When Bi2 La1 Y1 (R-3m) (+0.5% biaxial strain in the (10-10) plane) is calculated with MACE-MPA-0 (machine-learned potential), the average volume per atom is 34.6 Å³ per atom.
We ran PET-OMat-S (machine-learned potential) on Mg1 Te6 Zn5 (P3m1) and found that its average volume per atom is 30.4 Å³ per atom.
We ran HSE06 on Ba1 Cs2 Sn2 Te4 (C2/m) and found that its average volume per atom is 43.4 Å³ per atom.
When Ag1 Ga4 Rh6 Zn1 (I4/mmm) is calculated with BEEF-vdW, the average volume per atom is 14.5 Å³ per atom.
When Au2 Mn1 (I4/mmm) is calculated with GGA-PBEsol, the average volume per atom is 16.0 Å³ per atom.
We ran LDA on ordered K1.5Rb0.5AgBi (Pm) and found that its average volume per atom is 33.1 Å³ per atom.
When Bi1 In2 P1 (I-42d) is calculated with HSE06, the average volume per atom is 31.3 Å³ per atom.
When Ge1 Ni4 Y1 (Cmmm) is calculated with LDA, the average volume per atom is 13.1 Å³ per atom.
We ran rigid-ion Morse (force field) on ordered Sr0.5Ca0.5O (I41/amd) and found that its average volume per atom is 15.3 Å³ per atom.
When Nb2CoRh5 (I4/mmm) is calculated with HSE06, the average volume per atom is 13.8 Å³ per atom.
When Au1 In2 Ir1 (Fm-3m) is calculated with BEEF-vdW, the average volume per atom is 19.1 Å³ per atom.
We ran LDA on NiRh3Al8 (Pm-3m) and found that its average volume per atom is 15.7 Å³ per atom.
When Rb3BAs2 (C2/c) (at 3 GPa) is calculated with r²SCAN, the average volume per atom is 30.6 Å³ per atom. When Rb3BAs2 (C2/c) at ambient pressure is measured, the volume is 34.62 Å³/atom (diffraction).
When Ag4 Si1 (Cmmm) is calculated with GGA-PBEsol, the average volume per atom is 17.3 Å³ per atom.
We ran mBEEF on Sr2PtAgN (P4/mmm) and found that its average volume per atom is 22.9 Å³ per atom.
We ran r²SCAN on ilmenite-type zinc metagermanate (+3% biaxial strain in the (11-20) plane) (remark: doubtful: a label or description may not fit the structure that was computed) and found that its average volume per atom is 10.2 Å³ per atom.